First-principles data

K₂Na(O₂)₂ in Ibam, no. 72 by HSE06 → calculated Eg (direct) 0.36 eV
PbVF6 in P-1 by HSE06 → calculated Eg (direct) 3.09 eV
Li₂CdGeSe₄ in I-4, no. 82 by HSE06 → calculated Eg (direct) 2.80 eV, calculated band gap with SOC 2.67 eV; vs experiment: Li2CdGeSe4 (Pna21): band gap 2.5 eV (powder, diffuse reflectance)
perovskite yttrium manganate by HSE06 → calculated Eg (direct) 2.89 eV, calculated band gap with SOC 2.72 eV; vs experiment: YMnO3 (P63cm): optical gap 1.35 eV (powder, absorption edge); YMnO3 (hexagonal, P63cm): optical gap 1.28 eV (single crystal, 298 K, absorption edge)
Tl2MoF5 in C2/c by r2SCAN+U → calculated Eg (direct) 3.06 eV
Ba2SiS4 in Pnma by HSE06 → calculated Eg (direct) 4.10 eV
LiNbO3-type magnesium metastannate by HSE06 → calculated Eg (direct) 4.26 eV
ordered Mg₀.₅Cd₀.₅Te in P-4m2, no. 115 by HSE06 → calculated Eg (direct) 2.31 eV